DFT results

Calculations on a neutral Cd vacancy (site 5 of 6) in Cd6HgTe7 (R3m) (42-atom cell, from the pure elements) with HSE (remark: doubtful: it includes the strain energy of another functional's geometry) yield an energy of formation of 3.49 eV.

With GGA-PBEsol, we obtain for TiFe2Si (Fm-3m) a polycrystalline longitudinal elastic wave velocity vl of 8.129 km s⁻¹, a S-wave velocity of the polycrystalline material of 4.762 km s⁻¹ and a Debye temperature ΘD from the average sound velocity of 703.9 K.

Calculations on a neutral fluorine vacancy defect (Vac_F) in a sheet of Sc₂CF₂ (35-atom cell, chemical potentials of the pure elements) with DFT-LDA (remark: doubtful: it includes the strain energy of another functional's geometry) yield an energy of formation of 6.52 eV.

Calculations on PdFeCu₃Ni₂ (P1) with EAM (force field) yield an isotropic shear modulus μ (Hill approximation) of 44.97 GPa, a Young's modulus E in the Hill approximation of 121.1 GPa, a highest Γ-point phonon frequency of the simulation cell of 253.4 cm⁻¹, a ν (Hill average) of 0.346, a polycrystalline longitudinal elastic wave velocity vl of 4.551 km s⁻¹ and a S-wave velocity of the polycrystalline material of 2.206 km s⁻¹.

Calculations on the (110) surface of Pt3AuZn4 (P4/mmm) (4.0 Å film) with r2SCAN+SOC yield a D(E) averaged from about 0.2 eV below to about 0.2 eV above EF of 0.393 states/eV per atom.

Calculations on the (100) surface of TiCuGeSi (P4/nmm) (10.8 Å film) with DFT-LDA yield a work function φ of 4.71 eV.

Calculations on antimony incorporated on the germanium sublattice (Sb_Ge) (6-fold site) in Ca₃Mg₄Ge₄ (C2/m) (1 out of 12) with LAK (remark: doubtful: it includes the strain energy of another functional's geometry) yield a ΔE_sub of 0.03 eV.

Calculations on a neutral nitrogen vacancy defect (Va_N) (next to 6 Ta) in Ta₃V₂CN₄ (P-6m2) (40 atoms/cell) with r2SCAN+SOC yield a D(E) averaged from about 0.4 eV below to about 0.4 eV above EF of 0.337 states/eV per atom.

With r²SCAN, we obtain for the (010) surface plane of Sc₄CN (C2/m) (4.9 Å slab) a D(E) averaged from about 0.2 eV below to about 0.2 eV above EF of 1.022 states/eV per atom.

With r²SCAN, we obtain for a neutral Sn-on-Pd antisite (site 1 of 3) in Sr2Pd4Sn3As (P-4m2) (30-atom cell, from the pure elements) an energy of formation of 1.03 eV.

With HSE, we obtain for Cs₃InBr₄ (I4/mmm) a calculated band gap Eg of 3.79 eV.

With GGA-PBEsol, we obtain for a neutral arsenic vacancy defect (Vac_As) in LaPtAs (P6₃/mmc) (36 atoms/cell) a D(E) averaged from about 0.4 eV below to about 0.4 eV above EF of 0.351 states/eV per atom.

Calculations on a neutral aluminum vacancy defect (Vac_Al) in Ga₂AlN₂P (Imm2) (30-atom cell, chemical potentials of the pure elements) with r²SCAN yield an energy of formation of 3.83 eV.

Calculations on tantalum diboride (I4₁/amd) with r2SCAN+rVV10 yield an E_form of -0.68 eV/atom. In the lab, TaB2 (P6/mmm) shows a formation enthalpy of -194.7 kJ/mol (298 K, calorimetry).

With r²SCAN, we obtain for S substituting for Te in Sc6CuTe2 (P-62m) (1 in 6) a ΔE_sub of -0.44 eV.

Calculations on the (110) surface plane of B19 WIr (5.9 Å slab) with GGA-PBEsol yield a D(E) averaged from about 0.2 eV below to about 0.2 eV above EF of 0.951 states/eV per atom.

With SCAN+rVV10, we obtain for the (11-20) surface of BaPt (P63/mmc) (5.0 Å film) a work function φ of 1.74 eV.

Calculations on BaLaCuS₂Se (Cmcm) with r²SCAN yield an a of 4.190 angstrom, a b of 13.79 angstrom and a unit-cell parameter c of 11.13 angstrom.

With DFT-LDA, we obtain for the (100) surface of HfNb2Si2 (P4/mbm) (3.4 Å film) (remark: doubtful: it includes the strain energy of another functional's geometry) a surface energy γ of 2.97 J/m².

With DFT-LDA, we obtain for Nb₂Mo₈CuPtAl₄ (Cm) a D(E) averaged from about 0.4 eV below to about 0.4 eV above EF of 0.602 states/eV per atom.

Calculations on the (101) surface plane of La₃Cu₄P₄O₂ (I4/mmm) (3.9 Å slab) with HSE yield a D(E) averaged from about 0.2 eV below to about 0.2 eV above EF of 0.162 states/eV per atom.

Calculations on zinc incorporated on the iron sublattice (Zn_Fe) in iron monoaluminide (Pm-3m) (1 out of 16) with MACE-MPA-0 (machine-learned potential) yield a ΔE_sub of 0.61 eV.

Calculations on the (010) surface plane of MoPt₅ (Cmmm) (5.9 Å slab) with mBEEF yield a work function φ of 5.38 eV.

With r2SCAN+rVV10, we obtain for SnGe7Se8 (Cm) a formation energy referenced to the Pnma phases of SnSe and GeSe of 3.500 meV per atom.

Calculations on silver incorporated on the platinum sublattice (Ag_Pt) (site 2 of 3) in Ca₂Pt₄ZnSi₃ (P-4m2) (1 out of 16) with r²SCAN yield a ΔE_sub of 1.71 eV.

Calculations on TiSnTaS6 (Cm) with r2SCAN+rVV10+SOC yield a D(E) averaged from about 0.2 eV below to about 0.2 eV above EF of 0.290 states/eV per atom.

With GGA-PBEsol, we obtain for the (100) surface plane of V₅Ru₂Fe (I4/mmm) (6.2 Å slab) a D(E) averaged from about 0.2 eV below to about 0.2 eV above EF of 1.154 states/eV per atom.

Calculations on a neutral hydrogen interstitial defect (Hᵢ) in Zr₂Sn₃Se₁₀ (C2/m) (30-atom cell, chemical potentials of the pure elements) with vdW-DF-C09 (remark: doubtful: it includes the strain energy of another functional's geometry) yield an energy of formation of 0.37 eV.

Calculations on the (110) surface of AgMnBr3 (C2/m) (11.5 Å film) with HSE yield a calculated band gap Eg of 3.80 eV.

With GGA-PBEsol, we obtain for BaCuCrAs₂ (I-4m2) a c13 of 50.66 GPa, a c33 of 79.45 GPa, a c44 of 38.31 GPa, a largest on-site spin moment of 2.764 μB, a ν (Hill average) of 0.286 and a polycrystalline longitudinal elastic wave velocity vl of 4.036 km s⁻¹.

With HSE, we obtain for a neutral niobium vacancy defect (Vac_Nb) (13-fold site) in Nb₆FeSn₂ (P31m) (27 atoms/cell) a D(E) averaged from about 0.4 eV below to about 0.4 eV above EF of 0.522 states/eV per atom.

With PET-OMat-S (machine-learned potential), we obtain for the (100) surface of Fe4CoPdNi2 (I4mm) (9.0 Å film) a surface energy γ of 2.25 J/m².